[rVV10] MnTaSe3 (space group P21/m), at 4 GPa: largest Mn–ligand distance in the first coordination shell = 2.994 angstrom, volume change = -7.612 %
[PET-MAD-S 1.6 (machine-learned potential)] bcc W: atomic volume = 15.9 Å3/atom; vs experiment: volume = 15.85 Å³/atom (298 K, diffraction)
[SevenNet-0 (machine-learned potential)] tetragonal Ga2Mn2Sm (space group I4/mmm) (remark: not the ground state): arithmetic mean of the Voigt and Reuss shear moduli = 17.46 GPa, E_VRH = 48.76 GPa, C11 = 80.57 GPa, C12 = 77.19 GPa, C13 = 68.32 GPa, C33 = 124.6 GPa
[r2SCAN] triclinic SnZnCu2O4 (space group P-1), P-1 ordered phase: formation enthalpy = -1.29 eV atom⁻¹
[HSE06] rhombohedral Sn3CuAu3 (space group R-3): near-Fermi-level density of states (DOS, window half-width ≈ 0.4 eV) = 0.290 states/eV per atom
[r2SCAN] rhombohedral YSc2B2N5 (space group R3m), at a pressure of 1.5 GPa: atomic volume = 10.8 Å3/atom
[SevenNet-0 (machine-learned potential)] orthorhombic VSrS3 (space group Cmc2_1) (remark: without LO-TO splitting): highest Γ-point phonon frequency = 369 cm^-1
[PBEsol] orthorhombic Ga2Ba3Ge2 (space group Immm): formation enthalpy = -0.59 eV atom⁻¹
[PBEsol] orthorhombic In3Nb5 (space group Cmmm): K0 = 152 GPa
[PBEsol] monoclinic Y5O7 (space group C2/m): formation enthalpy = -3.48 eV atom⁻¹
[r2SCAN] MnRh2WO8 (space group Cmmm), -1.2% biaxial strain in the (100) plane: lattice parameter a = 6.470 angstrom, b-axis length = 6.385 angstrom, unit cell dimension c = 5.993 angstrom, ρ = 7.681 g/cm³, average distance from each atom to its closest neighbor = 1.931 angstrom, minimum first-shell distance around W = 1.923 angstrom
[r2SCAN] monoclinic Pd4Fe2SeS3 (space group Cm): atomic volume = 14.7 Å3/atom
[LDA] Na2MgSnS4 (space group I-42m) (remark: doubtful): harmonic average of the effective mass of holes over crystal directions = 0.729 m₀
[HSE06] Nb2In (space group I4/mmm): formation enthalpy = -0.07 eV atom⁻¹
[LDA] TaMn2Ga (space group P4/mmm), +3.6% biaxial strain in the (001) plane, other dimensions held: total magnetic moment per atom = 0.47 μB/atom
[HSE06] monoclinic Cd3PbS4 (space group Pm), (001)-plane biaxial strain: +2.25%, cell clamped out of plane: calculated direct band gap = 2.541 eV, harmonic average of the effective mass of holes over crystal directions = 0.817 m₀, strain energy Es = 8.444 meV/atom, mean in-plane normal stress in the tension-positive convention = 2.338 GPa
[PBEsol+DMFT] tetragonal AgMnSrP (space group P4/nmm): largest long-lived d-shell local moment in the paramagnetic state = 2.287 μB, largest equal-time local magnetic moment of any d shell = 2.824 μB
[MACE-MPA-0 (machine-learned potential)] trigonal Mo3CrC2N2 (space group P3m1): C44 = 158.0 GPa, ν_VRH = 0.307, aggregate compressional wave velocity VP = 8.707 km/s, shear sound speed (polycrystalline) = 4.596 km/s, Debye characteristic temperature from elastic data = 716.8 K
[LDA] tetragonal MgC2 (space group P4_2/mnm), biaxial ε∥ = +0.8%, (001) plane: median energy of optical transitions = 6.359 eV, strain energy Es = 1.141 meV/atom, mean in-plane normal stress in the tension-positive convention = 1.929 GPa
[PBEsol] Ag2HgGeSe2Te2 (space group P1), P1 order with 50% unlike pairs: formation enthalpy = -0.05 eV atom⁻¹
[r2SCAN] trigonal Ga2TaZr3 (space group P-3m1): near-Fermi-level density of states (DOS, window half-width ≈ 0.2 eV) = 0.752 states/eV per atom
[HSE06] orthorhombic GaNiPdAg (space group Pmmm): calculated energy band gap = 0.00 eV
[WC] In2Si5 (space group R-3m) (remark: doubtful): near-Fermi-level density of states (DOS, window half-width ≈ 0.2 eV) = 0.386 states/eV per atom
[HSE06] trigonal Mo2TaSi3C6 (space group P3m1) (remark: doubtful: it includes the strain energy of another functional's geometry): formation enthalpy = 0.10 eV atom⁻¹
[SevenNet-l3i5 (machine-learned potential)] orthorhombic Ag4Au3 (space group Immm), +2.25% uniaxial strain parallel to [100]: strain energy Es = 1.551 meV/atom, axial stress under uniaxial loading (tensile positive) = 1.126 GPa
[HSE06] monoclinic TlSeO2F (space group P2_1/m), at the lattice parameters of KSeO2F: calculated direct band gap = 3.606 eV
[SCAN] trigonal Rh2SrO6 (space group P-31m): DOS spin polarization near EF = -94.76 %, maximum spin magnetic moment on a single atom = 0.945 μB
[r2SCAN] orthorhombic Ga4As3Bi (space group Amm2), Pm ordered phase: lattice parameter a = 4.122 angstrom, b-axis length = 8.263 angstrom, unit cell dimension c = 11.70 angstrom, ρ = 5.936 g/cm³, average distance from each atom to its closest neighbor = 2.491 angstrom
[r²SCAN+rVV10] CaNiSi2 (space group P63/mmc), +2% uniaxial strain along [0001], other dimensions held: calculated energy band gap = 0.00 eV
[r²SCAN+D3(BJ)] AlBiO3 (space group C2/m), +1% biaxial strain in the (001) plane (remark: doubtful): harmonic average of the effective mass of holes over crystal directions = 2.986 m₀
[SG4] Hf4AlC2Se (space group P-6m2), +1.5% biaxial strain in the (0001) plane: atomic volume = 16.2 Å3/atom
[optB88-vdW] trigonal RuGe4 (space group P3_121) (remark: doubtful: it includes the strain energy of another functional's geometry): formation enthalpy = 0.02 eV atom⁻¹